Compound, Space group, System, Theory, Remark, Result, measured
Mg3BN3, P4/mmm, +2.4% uniaxial strain along [110], HSE06 hybrid DFT, -, computed E_g^dir 1.329 eV, -
Al3NPAs, Imm2, at 5 GPa, r2SCAN meta-GGA, -, computed E_g^dir 0.953 eV, -
chalcopyrite copper gallium sulfide, -, -1% uniaxial strain along [110], HISS+SOC, -, computed E_g^dir 2.895 eV; strain-induced change in total energy 0.624 meV/atom; uniaxial stress (tension positive) -1.077 GPa, "unstrained CuGaS2 (I-42d): band gap = 2.5 eV (10 K, free-exciton photoluminescence)"
Ga4NP2As, I-42m, +1.8% shear strain between [110] and [001], HSE06 hybrid DFT, -, computed E_g^dir 1.484 eV; strain-induced change in total energy 1.504 meV/atom; shear stress 1.472 GPa, -
strontium telluride, P6_3/mmc, -, vdW-DF3-opt1, -, computed E_g^dir 1.988 eV, SrTe (Fm-3m): smallest direct gap = 3.6 eV (optical spectroscopy)
AgSc2AsSe2, I-4m2, +2% uniaxial strain along [100], DFT (PBEsol), -, computed E_g^dir 1.391 eV, -
CdNa2I4, I-42m, -, B3LYP+SOC, -, computed E_g^dir 4.074 eV; Voigt–Reuss–Hill shear modulus 1.92 GPa; VRH Young's modulus 5.11 GPa; elastic stiffness coefficient c11 6.59 GPa; elastic stiffness coefficient c12 3.75 GPa; elastic stiffness coefficient c13 4.64 GPa, -
Cs2RbI3, P-3m1, on the lattice of Cs2RbBr3, AM05, -, computed E_g^dir 4.309 eV, -
CoBiS, Pmn21, "+2.25% biaxial strain in the (010) plane, other dimensions held", HSE06 hybrid DFT, doubtful, computed E_g^dir 0.648 eV, -
Ga6P2As3Sb, P-4m2, +2% biaxial strain in the (001) plane, B3PW91, -, computed E_g^dir 1.450 eV, -
MgHg4Se4Te, I-4m2, -, HISS, -, computed E_g^dir 0.556 eV; harmonic average of the effective mass of holes over crystal directions 0.153 m₀, -
chalcopyrite silver gallium sulfide, -, -4.5% biaxial strain in the (001) plane, DD-r2SCANH, -, computed E_g^dir 2.591 eV, unstrained AgGaS2 (I-42d): band gap = 2.73 eV (direct)
Zn2MgO3, P3m1, at 15 GPa, PBE0, -, computed E_g^dir 3.914 eV, "Zn2MgO3 (alloy, P63mc): band gap = 3.99 eV (film, optical transmission)"
Cd2PbSe3, P3m1, -, r2SCAN meta-GGA, -, computed E_g^dir 1.386 eV, -
Ge3S5Se, Cm, -, HSE06+D3(BJ), -, computed E_g^dir 1.019 eV; harmonic average of the effective mass of holes over crystal directions 0.452 m₀, -
In4GaP2Sb3, R3m, "+2.4% biaxial strain in the (0001) plane, other dimensions held", PBE0-1/3, -, "computed E_g^dir 0.900 eV; strain-induced change in total energy 14.05 meV/atom; average in-plane normal stress (+ tensile, − compressive) 3.012 GPa", -